{"compound": "ScGeSb3Te7", "space_group": "P3m1", "method": "HSE06 hybrid DFT", "calculated widest gap near the Fermi level [eV]": 0.606, "calculated gap between filled and empty levels [eV]": 0.606}
{"compound": "InHS", "space_group": "P-1", "method": "HSE06+D3(BJ)", "calculated widest gap near the Fermi level [eV]": 2.507, "calculated gap between filled and empty levels [eV]": 2.507}
{"compound": "alpha-tungstia", "space_group": "P4/nmm", "system": "Bi at the W position (BiW), 25% Bi-doped", "method": "HSE06 hybrid DFT", "calculated widest gap near the Fermi level [eV]": 2.307, "calculated gap between filled and empty levels [eV]": 0.000, "measured": "WO3 (P21/c): band gap = 2.7 eV (n-type)"}
{"compound": "Bi5SbSe3Te6", "system": "neutral Se antisite on the Te site (SeTe) (site 4 of 6) in a sheet, supercell of 30 atoms", "method": "DFT (PBEsol)", "calculated widest gap near the Fermi level [eV]": 0.645, "calculated gap between filled and empty levels [eV]": 0.645}
{"compound": "Cd5ZnS5Te", "space_group": "Cm", "method": "MS1", "calculated widest gap near the Fermi level [eV]": 0.892, "calculated gap between filled and empty levels [eV]": 0.892}
{"compound": "Rb9BaCu2Sb4", "space_group": "Cm", "system": "close pair", "method": "HSE06 hybrid DFT", "remark": "doubtful: the moment doesn't fit the electron count, so bands are partly filled on this k-mesh", "calculated widest gap near the Fermi level [eV]": 1.258, "calculated gap between filled and empty levels [eV]": 0.000, "net spin moment of the cell [μB]": 1.5, "largest spin moment on one atom [μB]": 0.267}
{"compound": "Si5C3", "space_group": "I-42m", "system": "neutral C antisite on the Si site (CSi) (4-fold site), supercell of 32 atoms", "method": "HSE06 hybrid DFT", "calculated widest gap near the Fermi level [eV]": 1.037, "calculated gap between filled and empty levels [eV]": 1.037}
{"compound": "La2TaNbO8", "space_group": "P2", "method": "HSE06 hybrid DFT", "calculated widest gap near the Fermi level [eV]": 4.982, "calculated gap between filled and empty levels [eV]": 4.982}
{"compound": "baddeleyite-type TaNO", "system": "Li at the Ta position (LiTa), substituted fraction x = 1/8", "method": "HSE06 hybrid DFT", "calculated widest gap near the Fermi level [eV]": 2.788, "calculated gap between filled and empty levels [eV]": 2.788, "measured": "undoped TaNO (P21/c): band gap = 2.5 eV"}
{"compound": "ordered AlAs0.25Sb0.75", "space_group": "I-42m", "system": "neutral Sb vacancy (VSb) (site 3 of 3), supercell of 32 atoms", "method": "HSE06 hybrid DFT", "remark": "doubtful: a missing or small moment may come from starting with too little spin, or none", "calculated widest gap near the Fermi level [eV]": 0.339, "calculated gap between filled and empty levels [eV]": 0.000, "net spin moment of the cell [μB]": 0.000, "largest spin moment on one atom [μB]": 0.000}
{"compound": "GaAl5N6", "space_group": "P3m1", "system": "neutral Al vacancy (site 1 of 5), 48-atom cell", "method": "r2SCAN meta-GGA", "calculated widest gap near the Fermi level [eV]": 1.935, "calculated gap between filled and empty levels [eV]": 0.334}
{"compound": "La5NO2S4", "space_group": "P-1", "system": "Si at the N position (SiN), substituted fraction x = 1/4", "method": "HSE06 hybrid DFT", "calculated widest gap near the Fermi level [eV]": 0.899, "calculated gap between filled and empty levels [eV]": 0.818, "net spin moment of the cell [μB]": 1, "largest spin moment on one atom [μB]": 0.395}
{"compound": "ordered ZnS0.25Se0.75", "space_group": "I-42m", "system": "neutral Se antisite on the S site (SeS), supercell of 32 atoms", "method": "N12", "calculated widest gap near the Fermi level [eV]": 1.605, "calculated gap between filled and empty levels [eV]": 1.605}
{"compound": "Cs2PtCl2Br2", "space_group": "Pmm2", "system": "neutral Cl vacancy, 28-atom cell", "method": "DFT (PBEsol)", "calculated widest gap near the Fermi level [eV]": 0.684, "calculated gap between filled and empty levels [eV]": 0.684}
{"compound": "K4H3Cl", "space_group": "Cmmm", "method": "HSE06 hybrid DFT", "calculated widest gap near the Fermi level [eV]": 4.719, "calculated gap between filled and empty levels [eV]": 4.719}
{"compound": "distrontium stannate (Sr2SnO4)", "space_group": "P4_2/ncm", "method": "HSEsol", "calculated widest gap near the Fermi level [eV]": 4.804, "calculated gap between filled and empty levels [eV]": 4.804, "measured": "Sr2SnO4 (Cmce): optical gap = 4.6 eV (roughly, at an unstated temperature, by optical absorption)"}
{"compound": "C3S (Ca3SiO5)", "space_group": "P6_3mc", "system": "Cl at the O position (ClO) (site 3 of 3), substituted fraction x = 1/20", "method": "HSE06 hybrid DFT", "calculated widest gap near the Fermi level [eV]": 2.157, "calculated gap between filled and empty levels [eV]": 2.157, "net spin moment of the cell [μB]": 1, "largest spin moment on one atom [μB]": 0.069}
{"compound": "CsCl2", "space_group": "P-1", "system": "neutral Cl vacancy (VCl) (1-fold site), supercell of 30 atoms", "method": "DFT-LDA", "calculated widest gap near the Fermi level [eV]": 1.422, "calculated gap between filled and empty levels [eV]": 0.811}
{"compound": "MgCr2Te4", "space_group": "I4_1/amd", "method": "vdW-DF2", "calculated widest gap near the Fermi level [eV]": 0.248, "calculated gap between filled and empty levels [eV]": 0.248}
{"compound": "ZrSn2O6", "space_group": "P-31m", "method": "DSH", "calculated widest gap near the Fermi level [eV]": 6.188, "calculated gap between filled and empty levels [eV]": 6.188}
{"compound": "Cs2LiTlCl6", "space_group": "Fm-3m", "system": "Na substituting for Li, 1 in 4", "method": "DD-PBE0", "remark": "doubtful", "calculated widest gap near the Fermi level [eV]": 3.910}
{"compound": "CoB2SnO6", "space_group": "R-3", "system": "F substituting for O, 1 in 18", "method": "HSE06 hybrid DFT", "remark": "doubtful", "calculated widest gap near the Fermi level [eV]": 2.074}
{"compound": "InAlPSb", "space_group": "Pmc21", "method": "MGGAC", "calculated widest gap near the Fermi level [eV]": 1.302, "calculated gap between filled and empty levels [eV]": 1.302}
{"compound": "LaY2Lu3O9", "space_group": "Cm", "system": "neutral O vacancy (VO) (next to 2 La and 2 Lu), supercell of 30 atoms", "method": "DD-r²SCANH", "calculated widest gap near the Fermi level [eV]": 3.669, "calculated gap between filled and empty levels [eV]": 2.103}
{"compound": "TiSi5C6", "space_group": "R3", "system": "neutral C vacancy (VC) (site 1 of 4), supercell of 48 atoms", "method": "DFT (PBEsol)", "calculated widest gap near the Fermi level [eV]": 0.793, "calculated gap between filled and empty levels [eV]": 0.328}
{"compound": "LaHfNO2", "space_group": "I212121", "system": "P substituting for N, 1 in 6", "method": "HSE06 hybrid DFT", "calculated widest gap near the Fermi level [eV]": 2.760, "calculated gap between filled and empty levels [eV]": 2.760, "measured": "undoped LaHfNO2 (Pnma): band gap = 3.35 eV"}
{"compound": "ordered Ge0.125Si0.875", "space_group": "Pmma", "system": "Ga at the Si position (GaSi) (site 4 of 5), substituted fraction x = 1/28", "method": "DFT (PBEsol)", "calculated widest gap near the Fermi level [eV]": 0.221, "calculated gap between filled and empty levels [eV]": 0.000}
{"compound": "GeBi2Te4", "space_group": "R-3m", "method": "GW (G₀W₀@r²SCAN)", "calculated widest gap near the Fermi level [eV]": 0.952, "calculated gap between filled and empty levels [eV]": 0.952, "measured": "band gap = 0.23 eV"}
{"compound": "ZrSnS4", "space_group": "P2_1", "system": "vanadium at the Zr position, substituted fraction x = 1/4", "method": "r2SCAN meta-GGA", "calculated widest gap near the Fermi level [eV]": 0.447, "calculated gap between filled and empty levels [eV]": 0.447}
{"compound": "Mg4Pb4S7Se", "space_group": "C2/m", "system": "neutral S vacancy (VS) (site 4 of 4), supercell of 32 atoms", "method": "HSE06 hybrid DFT", "calculated widest gap near the Fermi level [eV]": 0.837, "calculated gap between filled and empty levels [eV]": 0.837}
{"compound": "LaAg5F8", "space_group": "I-4m2", "system": "Hg at the Ag position (HgAg) (site 2 of 2), 10% Hg-doped", "method": "DFT (PBEsol)", "remark": "doubtful", "calculated widest gap near the Fermi level [eV]": 0.729}
{"compound": "ordered CdSe0.625Te0.375", "space_group": "P3m1", "system": "neutral Se vacancy (VSe) (site 5 of 5), supercell of 48 atoms", "method": "HSE06 hybrid DFT", "calculated widest gap near the Fermi level [eV]": 1.035, "calculated gap between filled and empty levels [eV]": 1.035}